Crystal  Symmetry  Method  Remark  Result  measured
cubic MgHfAu2  Fm-3m  r²SCAN+rVV10  -  enthalpy of formation -0.6 eV/atom  -
fergusonite LaNbO4  C2/c  AM05  -  calculated Eg (direct) 3.821 eV  optical gap 4.35 eV (from a fit that allows for excitons, at an unstated temperature, by diffuse reflectance, on a powder)
monoclinic Ge2BiGaTe5  Cm  PBEsol  doubtful: differences from other cells or methods may come from unequal k-meshes, smearings or other settings; without LO-TO splitting  highest phonon wavenumber at q = 0 (without LO–TO splitting) 192 cm-1  -
tetragonal VGeAs  I4mm  r²SCAN+SOC  -  electronic DOS in a window of about ±0.2 eV centered on the Fermi energy 0.503 states/eV per atom; mean Fermi speed 3.274 10⁵ m/s  -
alpha-PtO2  P-3m1  SCAN+rVV10  -  V/N 11 Å^3/atom  -
orthorhombic B5N4Sb  Imm2  HSE06  -  V/N 8 Å^3/atom  -
InFeCl6  P-1  HSE06  -  V/N 24 Å^3/atom  -
Pb2Fe2OS2F2  I4/mmm  PBEsol  without LO-TO splitting  highest phonon wavenumber at q = 0 (without LO–TO splitting) 541 cm-1  -